Simulation summary

TiNiAl2 (space group Pmc21) / DFT-LDA / DOS near EF (about ±0.2 eV) 0.771 states/eV per atom
ordered Hf0.5Zr0.5Mo2 (space group F-43m), pressure: 10 GPa / WC / DOS near EF (about ±0.2 eV) 0.530 states/eV per atom
ordered Ta0.25Nb0.75Se2 (space group P2/m) / DFT (PBEsol) / average volume per atom 21 Å3/atom
Pb3Zr2SnO9 (space group P4mm) / rSCAN (remark: doubtful: it includes the strain energy of another functional's geometry) / E_form -2.4 eV/atom
CsCl-type MgLi / DFT (PBE) / average volume per atom 20 Å3/atom
Al4AsSb3 (space group P-4m2) / DFT (PBE) / directionally averaged hole effective mass (harmonic mean) 0.167 m_0 / shear modulus (VRH average) 30.86 GPa / Young's modulus (Voigt–Reuss–Hill average) 77.55 GPa / second-order elastic constant C11 100.0 GPa / second-order elastic constant C12 21.04 GPa
orthorhombic SiS2 (space group Ibam), uniaxial strain ∥ [010]: -0.75% / PBE+D3 / effective mass of electrons 0.94 m_0
Li2TaNbO6 (space group R-3), biaxially strained by +1% in the (0001) plane / SevenNet-l3i5 (machine-learned potential) / strain energy per atom 1.533 meV/atom / direction-averaged in-plane stress σip (positive for tension) 2.203 GPa
SnCd3Se2Te2 (space group P4mm) / rev-vdW-DF2 / mass per unit volume 6.764 g/cm³ / average nearest-neighbour interatomic distance 2.885 Å / a-axis length 4.229 Å / lattice parameter c 11.93 Å / avg. NN distance at the Cd site (3 neighbors) 2.949 Å
VMoSiN (space group R3m), pressure: 1.5 GPa / DFT (PBE) / DOS near EF (about ±0.2 eV) 0.700 states/eV per atom / average Fermi velocity 3.205 10⁵ m/s
NbMoS3Se (space group P3m1), at 1 GPa / rev-vdW-DF2 / average volume per atom 19 Å3/atom
NiAs-type MnSe (space group P63/mmc), uniaxial strain ∥ [1-100]: +0.5% / PET-OMat-S (machine-learned potential) / strain energy per atom 0.112 meV/atom / uniaxial stress σ (positive in tension) 0.359 GPa
K3TaNb2O9 (space group P4mm), +4.5% shear strain between [110] and [001] / PET-OMat-S (machine-learned potential) (remark: doubtful: the cells may differ in a second way, such as a distortion that only some of them made, so their differences needn't come from the stated change) / strain energy per atom 5.268 meV/atom
Mg3HgS2Se2 (space group Pmm2) / DFT (PBE) (remark: doubtful) / directionally averaged hole effective mass (harmonic mean) 0.807 m_0
rock-salt NiO / rigid-ion Morse (force field) (remark: not the ground state) / average volume per atom 9 Å3/atom; vs measured: volume = 9.12 Å³/atom (diffraction)
MnCoCl2Br2 (space group C2/m) / DFT (PBE) (remark: not the ground state) / maximum spin magnetic moment on a single atom 4.316 Bohr magnetons
ordered Sn0.625Ge0.375O (space group Cm) / rev-vdW-DF2 (remark: doubtful: the cell's symmetry or starting geometry may have kept it from a lower structure) / effective mass of electrons 0.39 m_0
Sn4Ge7Si (space group P3m1), -1.6% biaxial strain in the (0001) plane / DFT-LDA / εzz (z normal to the (0001) plane) 0.774 %
2H-AuAlO2 (space group P63/mmc) / DFT (PBEsol) (remark: doubtful) / lattice parameter c 12.28 Å
rock-salt MgSe (space group Fm-3m) / PW91 / directionally averaged hole effective mass (harmonic mean) 0.353 m_0
CdSnO3 (space group R-3), cell parameters taken from CoSnO3 / hybrid DFT (HSE06) / calculated band gap Eg 3.5 eV; vs measured: unstrained CdSnO3 (ilmenite, R-3): band gap = 3.07 eV
CrB-type YSi, biaxially strained by -1.2% in the (100) plane / DFT (PBE) / DOS near EF (about ±0.2 eV) 0.518 states/eV per atom / average Fermi velocity 4.405 10⁵ m/s / strain energy per atom 3.659 meV/atom / direction-averaged in-plane stress σip (positive for tension) -2.292 GPa
B1 YN / PET-OMAD-S (machine-learned potential) / bulk modulus B 157 GPa
RuRh3 (space group P63/mmc) / DFT (PBE) / DOS near EF (about ±0.2 eV) 1.477 states/eV per atom